rVV10 run on POFCl2 (P21/c), pressurized to 8 GPa (remark: without LO-TO splitting) finished: top zone-centre optical mode = 1271 cm-1
r²SCAN run on ordered In0.75Al0.25Sb0.5As0.5 (C2) (remark: without LO-TO splitting) finished: top zone-centre optical mode = 331 cm-1
HSE06 run on FeAs2 (Pnnm) (remark: without LO-TO splitting) finished: top zone-centre optical mode = 367 cm-1
PBEsol run on anti-K2NiF4-type Ca4Bi2O, sheared by +4.5% between the [001] and [110] axes (remark: without LO-TO splitting) finished: top zone-centre optical mode = 313 cm-1
PBEsol run on CsSn4Bi3 (P4/mmm) (remark: without LO-TO splitting) finished: top zone-centre optical mode = 138 cm-1
r²SCAN run on Cu2O (Pn-3m), pressurized to 2 GPa (remark: without LO-TO splitting) finished: top zone-centre optical mode = 662 cm-1 [observed: Cu2O (cuprite, Pn-3m) at ambient pressure: highest zone-centre phonon = 605 cm⁻¹ (single crystal, infrared reflectance with Kramers-Kronig transformation)]
PBEsol run on YScO4 (Cm), pressurized to 3 GPa (remark: without LO-TO splitting) finished: top zone-centre optical mode = 915 cm-1
PBEsol run on B1 SrO, sheared by +1.2% between the [001] and [110] axes (remark: without LO-TO splitting) finished: top zone-centre optical mode = 206 cm-1 [observed: unstrained SrO (Fm-3m): highest zone-centre phonon = 227 cm⁻¹ (infrared dielectric response)]
HSE06 run on HfThBr8 (I-4m2), lattice parameters set to HfThCl8 values (remark: without LO-TO splitting) finished: top zone-centre optical mode = 276 cm-1
r²SCAN run on MgCu2Ga (Fm-3m) (remark: without LO-TO splitting) finished: top zone-centre optical mode = 290 cm-1
PBEsol run on Nb2Ru2CN (Imm2) (remark: without LO-TO splitting) finished: top zone-centre optical mode = 680 cm-1
PET-MAD-S 1.6 (machine-learned potential) run on BaAuGa3 (I4mm) (remark: without LO-TO splitting) finished: top zone-centre optical mode = 174 cm-1
PBEsol run on Ca3Hg2P4 (C2/m) (remark: without LO-TO splitting) finished: top zone-centre optical mode = 402 cm-1
SOGGA run on cubic ZnSe, uniaxial [001] strain of +3% (remark: without LO-TO splitting) finished: top zone-centre optical mode = 212 cm-1 [observed: unstrained ZnSe (zinc blende, F-43m): highest zone-centre phonon = 205 cm⁻¹ (powder, 300 K, Raman scattering)]
rigid-ion Morse (force field) run on rutile-type ZrO2 (P42/mnm) (remark: without LO-TO splitting) finished: top zone-centre optical mode = 929 cm-1 [observed: ZrO2 (monoclinic, P21/c): highest zone-centre phonon = 753 cm⁻¹ (powder, Raman spectroscopy)]
PET-OMat-S (machine-learned potential) run on In3Al2P5 (R3m) (remark: without LO-TO splitting) finished: top zone-centre optical mode = 433 cm-1